Simulation summary

## Mg$_2$HfZr (P4mm, No. 99)
r²SCAN results
colour parameter L*: 83
a* value: 0.00
CIELAB b*: 1
metric chroma C*$_{ab}$: 1

## Hf$_2$Cr$_3$Al (R$\bar{3}$m, No. 166)
HSE06 results
calculated band gap: 0.00 eV

## SrY$_5$Zn$_6$ (Cmmm, No. 65)
r²SCAN results
occupation n_4d per Y atom: 2.5
yttrium 4d band centre (filled states only, Fermi level at zero): -1.70 eV
occupation n_3d per Zn atom: 9.9
zinc 3d band centre (filled states only, Fermi level at zero): -7.20 eV

## antiferrodistortive SrTiO$_3$
GW (G0W0 from r2SCAN) results
calculated minimum direct energy gap: 3.63 eV
VBM quasiparticle weight Z: 0.74
quasiparticle weight at the conduction band minimum: 0.75
calculated electronic band gap E$_g$ with SOC included: 3.61 eV
calculated direct band gap with SOC: 3.61 eV
experimental value: band gap = 3.26 eV (perovskite, single crystal, 3 K, optical absorption), band gap = 3.22 eV (perovskite, single crystal, 8 K, photoluminescence)

## Sc$_6$NiCu$_5$ (Cmmm, No. 65)
r²SCAN results
bulk modulus B$_0$: 99 GPa

## RbKAgSb (P2$_1$/m, No. 11)
r2SCAN+rVV10 results
occupation n_5s per Sb atom: 1.7
occupied Sb 5s band center relative to the valence band maximum: -8.11 eV
occupation n_5p per Sb atom: 4.5
occupied Sb 5p band center relative to the valence band maximum: -0.85 eV

## Ti$_6$IrN$_4$ (Cmcm, No. 63)
r²SCAN results
ε$_2$ at 0.5 eV excluding the intraband (Drude) term: 79
ε$_2$ at 0.75 eV excluding the intraband (Drude) term: 40
ε$_2$ at 1 eV excluding the intraband (Drude) term: 35
ε$_2$ at 1.25 eV excluding the intraband (Drude) term: 32
ε$_2$ at 1.5 eV excluding the intraband (Drude) term: 27
ε$_2$ at 2 eV excluding the intraband (Drude) term: 19

## Zr$_3$Fe$_8$Al (R3m, No. 160)
r²SCAN results
magnetic moment: 1.24 Bohr magnetons per atom

## C18H6Mn3O12 (P21/c)
r2SCAN+rVV10 results
volume per atom: 9.8 Å^3/atom

## Hf3Ru4Sn (Pmmm)
r²SCAN results
remark: metallic, and in good metals electrons carry most of the heat
Pugh's ductility index (B/G): 1.88
longitudinal elastic wave velocity (v$_l$): 5.24 km s⁻¹
shear wave velocity: 2.93 km s⁻¹
Debye-averaged speed of sound: 3.26 km s⁻¹
Debye temperature (Θ$_D$): 379 K
minimum lattice thermal conductivity: 0.94 W m⁻¹ K⁻¹

## Ba$_3$Y$_2$WO$_9$ (P$\bar{3}$m1, No. 164)
r²SCAN results
second-order elastic constant C$_{11}$: 226 GPa
second-order elastic constant C$_{12}$: 80.8 GPa
second-order elastic constant C$_{13}$: 88.0 GPa
second-order elastic constant C$_{33}$: 222 GPa
second-order elastic constant C$_{44}$: 84.1 GPa
second-order elastic constant C$_{14}$: -22.0 GPa

## Ca$_2$Rh$_3$Al$_9$ (Cmcm, No. 63)
r²SCAN results
unscreened Drude plasma frequency ħω_p: 3.42 eV
minimum unscreened ħω_p over polarizations: 2.41 eV
lowest plasmon excitation energy: 16.16 eV
α$_s$ (opaque sample): 46 %
VLT (10 nm film): 31 %
hyperbolic spectral bandwidth Δ(ħω): 0.00 eV

## Ca$_2$YScS$_4$ (P2/m, No. 10)
r²SCAN results
mean Bader effective charge Q$_B$ of Ca: 1.44 e
mean Bader effective charge Q$_B$ of Y: 1.83 e
mean Bader effective charge Q$_B$ of Sc: 1.68 e
mean Bader effective charge Q$_B$ of S: -1.59 e

## YScZr$_2$P$_4$ (P2/m, No. 10)
r²SCAN results
bulk modulus B$_0$: 117 GPa

## C$_{15}$H$_8$Cl$_4$N$_2$O (P$\bar{1}$, No. 2)
r2SCAN+rVV10 results
occupation n_2p per C atom: 2.6
occupied C 2p band center relative to the valence band maximum: -5.23 eV
occupation n_1s per H atom: 0.7
occupied H 1s band center relative to the valence band maximum: -6.02 eV
occupation n_2p per O atom: 4.7
occupied O 2p band center relative to the valence band maximum: -3.37 eV

## Ba5RhBi2 (Pbam)
r2SCAN+rVV10 results
minimum Ba–Rh interatomic distance: 2.95 Å
minimum Ba–Bi interatomic distance: 3.54 Å

## Ti$_3$Au$_4$Al (I4/mmm, No. 139)
r²SCAN results
formation enthalpy: -0.45 eV atom⁻¹

## hexagonal Y$_2$Co$_{17}$
r²SCAN results
first-neighbor distance r(Co–Co): 2.28 Å
minimum Y–Co interatomic distance: 2.89 Å

## C$_8$H$_{20}$N$_6$S$_2$ (Cc, No. 9)
r2SCAN+rVV10 results
occupation n_3p per S atom: 4.5
occupied S 3p band center relative to the valence band maximum: -1.64 eV

## TaVIr2Ge2 (Pm)
r²SCAN results
density of states effective mass for electrons: 0.47 m_0
300 K effective density of conduction-band states N$_C$: 8.1e+18 cm⁻³
splitting between the lowest and second-lowest conduction bands: 0.10 eV
hole effective mass m$_p$*: 0.82 m_0
hole DOS mass m$_{dh}$: 1.4 m_0
hole effective density of states (Nv) at room temperature: 4.3e+19 cm⁻³

## Tl$_2$Pu$_2$Cl$_7$ (Cmmm, No. 65)
r2SCAN+U results
calculated electronic band gap E$_g$ with SOC included: 0.00 eV

## Ba$_2$Zn$_2$B$_6$O$_{13}$ (P$\bar{1}$, No. 2)
HSE06 results
calculated band gap: 5.97 eV

## Ta₄ZnB (P4/mcc)
r²SCAN results
ε$_1$ at 633 nm: 4.8
Im(ε) at 633 nm: 24

## Ca6RuGa2 (P-62m)
r²SCAN results
bulk modulus B$_0$: 36 GPa